* hexagonal AlB3N3P (P-6m2): PBE hole mass (harmonic mean over directions) 0.546 m_e
* monoclinic GeCSi2O8 (C2): r2SCAN density 3.178 g/cm³, mean distance to the nearest neighbour 1.533 Å, lattice constant a 6.555 Å, lattice constant b 6.506 Å, lattice constant c 6.587 Å, β of the conventional cell 90.50 °
* orthorhombic CsLiTa2O6 (Pmm2): HSE06@PBE calculated band gap 4.70 eV
* hexagonal TaWSe4 (P-6m2): vdW-DF-cx volume 20.8 Å³ per atom
* NbN (Fm-3m): PBEsol energy of formation -1.20 eV per atom [lab value: NbN (phase not stated): formation enthalpy = -235.1 kJ/mol (298 K)]
* monoclinic TiTaVSi6 (P2): optB86b-vdW (remark: doubtful: it includes the strain energy of another functional's geometry) energy of formation -0.49 eV per atom
* orthorhombic WMo2 (Fmmm), +2% uniaxial strain along [001]: PBEsol longest distance from W to its first shell of neighbours 2.757 Å, mean transverse strain -0.592 %
* trigonal Sn4Si4C5Ge3 (P3m1): optB88-vdW (remark: doubtful: it includes the strain energy of another functional's geometry) energy of formation 0.36 eV per atom
* orthorhombic CsInI4 (Cmmm): PET-MAD-S 1.6 (machine-learned potential) (remark: without LO-TO splitting) top optical phonon 171 cm⁻¹
* CaCoNiAs2 (I-4m2): LAK density of states within about 0.2 eV of the Fermi level 0.315 states/eV per atom, spin polarisation near the Fermi level -7.30 %, largest spin moment on one atom 1.457 μB
* Sc2Se2Te, sheet, +1.2% biaxial strain in its plane: PBEsol electron affinity 4.66 eV
* rhombohedral Ag2SiTeO6 (R3), +1.2% biaxial strain in the (0001) plane: LDA strain normal to the (0001) plane -1.230 %
* trigonal Ag3Bi2AsSe6 (P-3m1), on the lattice of Ag3Bi2SbSe6: r2SCAN (remark: doubtful) density of states within about 0.4 eV of the Fermi level 0.062 states/eV per atom
* CdI2-type FeBr2: LDA volume 22.6 Å³ per atom [lab value: volume = 25.63 Å³/atom (293 K, diffraction)]
* B19 WIr (Pmma): PBE (remark: doubtful: the k-mesh, or the interpolation on it, may be too coarse) density of states within about 0.2 eV of the Fermi level 0.625 states/eV per atom, mean Fermi velocity 5.398 10⁵ m/s
* tetragonal Bi2O2Te (I4/mmm): PBEsol density 9.650 g/cm³, mean distance to the nearest neighbour 2.549 Å, lattice constant a 3.969 Å, lattice constant c 12.62 Å, mean distance from the Te site to its 20 nearest neighbours 3.645 Å [lab value: a = 3.98, c = 12.7 Å (tetragonal layered)]